[DFT-PBE] CN2Nb2W [P3m1, no. 156], neutral oxygen interstitial defect (O_i), 24-atom cell: electronic DOS in a window of about ±0.4 eV centered on the Fermi energy = 0.195 states/eV per atom
[PET-OMAD-S (machine-learned potential)] Zr2CN [P4/mmm], (110) surface, 9.3 Å film: surface formation energy = 1.59 J m-2
[HSE06@PBE] Ga3InSe4 [Cm, no. 8], 2D form, 2 layers: calculated energy band gap = 2.06 eV
[DFT-PBEsol] AlGaO3 [R-3, no. 148]: calculated energy band gap = 4.04 eV [experiment: AlGaO3 (alloy, R-3c): band gap = 6.45 eV (film, XPS energy-loss onset)]
[DFT-PBE] MoNbPt4Si6 [Pm, no. 6], cobalt replacing platinum (Co_Pt) (site 3 of 4), 1 in 8 (remark: doubtful: it includes the strain energy of another functional's geometry): ΔE_sub = 1.04 eV
[vdW-DF] KLaO6Ti2 [P4/mmm, no. 123], neutral potassium vacancy (V_K), 40-atom cell, from the pure elements (remark: doubtful: it includes the strain energy of another functional's geometry): defect formation enthalpy ΔHf = 4.08 eV
[DFT-PBE] zirconium(IV) oxide, thin (010)-oriented layer, about 8 Å thick: calculated direct band gap = 2.026 eV
[DFT (LDA)] indium monoantimonide-I(110) slab, 18.2 Å film: mean nearest-neighbour distance = 2.784 Å, extent of the slab's atomic coordinates along the surface normal = 16.54 Å, shortest interatomic distance = 2.767 Å
[DFT (r2SCAN)] Cl8Li2MnNa4 [I4/mmm, no. 139], neutral sodium vacancy (V_Na), 30-atom cell: net μ_spin per cell = 9 Bohr magnetons, largest local magnetic moment (spin contribution) = 4.052 Bohr magnetons
[DFT-PBEsol] Ge2Si [C2/m], neutral Si vacancy, under +0.5% of biaxial strain in the (001) plane ({311} on the underlying cubic axes), 36-atom cell (remark: doubtful): net μ_spin per cell = 0.250 Bohr magnetons, largest local magnetic moment (spin contribution) = 0.035 Bohr magnetons
[DFT (LDA)] AuPd [R-3m, no. 166], zinc replacing gold (Zn_Au), 1 in 16: lattice parameter along the a axis = 2.798 Å, unit cell dimension c = 13.52 Å, average distance from the dopant site to its 12 nearest neighbors = 2.750 Å, lattice volume change on a per-atom basis = -0.774 %
[PBE+D3(BJ)] HfSSe [P3m1, no. 156]: lattice parameter along the a axis = 3.660 Å, unit cell dimension c = 5.913 Å, mass density = 7.010 g cm⁻³, mean nearest-neighbour distance = 2.583 Å, average layer-to-layer distance = 5.913 Å
[DFT-PBEsol] Al2LaO6Y [P4/mmm, no. 123]: volume = 10.3 A^3/atom
[DFT-PBE] AlAs5Ga4(100) slab [I-4, no. 82], 13.5 Å film (remark: doubtful: it includes the strain energy of another functional's geometry): surface formation energy = 0.90 J m-2
[DFT-PBEsol] CaPbMo2O8 [I-4], neutral Mo vacancy (site 2 of 2), 24-atom cell, from the pure elements: defect formation enthalpy ΔHf = 14.76 eV
[AM05] AlIn2N4Sc [P-42m, no. 111], cadmium replacing indium (Cd_In), 25% Cd: net μ_spin per cell = 0.968 Bohr magnetons, largest local magnetic moment (spin contribution) = 0.157 Bohr magnetons
[DFT-PBEsol] Al2Ni [I4/mmm, no. 139], neutral nickel vacancy (V_Ni), 27-atom cell: electronic DOS in a window of about ±0.4 eV centered on the Fermi energy = 0.286 states/eV per atom
[PET-OMat-S+D3(BJ) (machine-learned potential)] platinic oxide [P6_3mc, no. 186], 2D form, 4 layers: energy of cleavage = 0.50 J m-2
[DFT-PBEsol] AlInN2 [P3m1, no. 156], silicon replacing nitrogen (Si_N) (next to 3 Al and 1 In), 1 in 18: lattice parameter along the a axis = 3.360 Å, unit cell dimension c = 5.505 Å, average distance from the dopant site to its 4 nearest neighbors = 2.387 Å, lattice volume change on a per-atom basis = 4.298 %
[PET-OMat-S (machine-learned potential)] copper chromium diselenide [R3m, no. 160]: volume = 19.3 A^3/atom [experiment: volume = 18.89 Å³/atom (diffraction)]
[DFT (LDA)] CaCoFeP2(100) slab [I-4m2, no. 119], 7.6 Å film (remark: doubtful): calculated energy band gap = 0.00 eV
[DFT-PBE] PbSnSSe [R3m], (11-20) surface, 10.7 Å film: VBM depth below vacuum = 4.40 eV
[DFT-PBE] HfNTi [Pmn2_1, no. 31], neutral titanium vacancy (V_Ti), 24-atom cell, from the pure elements: defect formation enthalpy ΔHf = 3.60 eV
[PW91] O4PbSi [Pmn2_1, no. 31] (remark: doubtful: it includes the strain energy of another functional's geometry): heat of formation = -1.50 eV atom⁻¹
[DFT (r2SCAN)] Hg4Pt [Im-3m, no. 229], magnesium replacing mercury (Mg_Hg), 12.5% Mg: lattice parameter along the a axis = 6.272 Å, average distance from the dopant site to its 2 nearest neighbors = 2.608 Å, lattice volume change on a per-atom basis = -1.603 %
[HSE03] aluminium nitride [Fm-3m, no. 225]: calculated energy band gap = 5.47 eV [experiment: AlN (P63mc): band gap = 6.19 eV (7 K)]
[PET-MAD-S 1.6 (machine-learned potential)] Hf3N5Ti2 [C2/m, no. 12] (remark: without LO-TO splitting): highest-frequency Γ mode without LO–TO splitting = 569 cm-1
[optB88-vdW] N2TiZr [R-3m, no. 166], neutral oxygen interstitial defect (O_i), 32-atom cell, from the pure elements (remark: doubtful: it includes the strain energy of another functional's geometry): defect formation enthalpy ΔHf = 1.29 eV
[DFT-PBE] ScMnNi2P2 [Pmc21], (010) surface, 13.7 Å film (remark: doubtful: it includes the strain energy of another functional's geometry): surface formation energy = 1.80 J m-2
[AM05] Cu6ZnBi [P-6m2]: electronic DOS in a window of about ±0.4 eV centered on the Fermi energy = 0.298 states/eV per atom
[DFT-PBEsol] IrZr2(101) slab [I4/mcm, no. 140], 10.6 Å film: vacuum work function = 3.82 eV
[PBE+D3] SSe3Te2Zn6 [C2, no. 5]: electron effective mass = 0.10 m_0